M08-HX gives Hg3 K3 Rb3 Se1 Te2 (space group Imm2, no. 44) a calculated E_g (direct) of 4.386 eV.

DD-r2SCANH gives GeBi4Te7 (space group P-3m1) a calculated E_g (direct) of 0.906 eV. In experiments on it, the band gap is 0.22 eV (0 K).

BLYP predicts that As1 Ca4 Cl1 Te2 (space group I4/mmm, no. 139) has a calculated E_g (direct) of 1.632 eV.

HSE06 hybrid DFT predicts that As1 Ca1 Cd1 Sb1 Sr1 (space group Cmc2_1, no. 36) (-1% [100] uniaxial strain) has a calculated E_g (direct) of 1.154 eV, a strain energy of 0.728 meV atom⁻¹ and a uniaxial stress (tension positive) of -0.785 GPa.

HSE06 hybrid DFT predicts that H1 S1 Y1 (space group P6_3/mmc, no. 194) (biaxially strained by -2% in the (11-20) plane) has a calculated E_g (direct) of 2.717 eV, a strain energy of 8.490 meV atom⁻¹ and a mean in-plane stress (negative in compression) of -4.689 GPa.

B1WC gives ordered AlAs0.4P0.6 (space group R3m, no. 160) a calculated E_g (direct) of 3.118 eV.

sX-LDA gives Ca1 Hf1 K2 S4 (space group P2/m, no. 10) a calculated E_g (direct) of 1.636 eV and a direction-averaged hole mass m_h (harmonic mean) of 0.524 m₀.

HSE06 hybrid DFT predicts that I1 Na1 O6 Pt1 (space group P312, no. 149) has a calculated E_g (direct) of 3.937 eV.

HSE06 hybrid DFT gives 2H-molybdenum(IV) telluride (-0.5% [1-100] uniaxial strain) a calculated E_g (direct) of 1.425 eV. In the lab, unstrained MoTe2 (P63/mmc) shows a smallest direct gap of 1.06 eV (spectroscopic ellipsometry).

GGA-PBEsol gives Al1 Ga2 N4 Sc1 (space group P-4m2, no. 115) (biaxially strained by -2% in the (110) plane) a calculated E_g (direct) of 2.565 eV.

GW (G0W0@r2SCAN) gives In2 La1 O6 Sc1 (space group R-3, no. 148) a calculated E_g (direct) of 4.587 eV.

mTASK predicts that vacancy-ordered double perovskite Cs2HfBr6 (space group Fm-3m) (on the lattice of Cs2HfCl6) has a calculated E_g (direct) of 4.658 eV.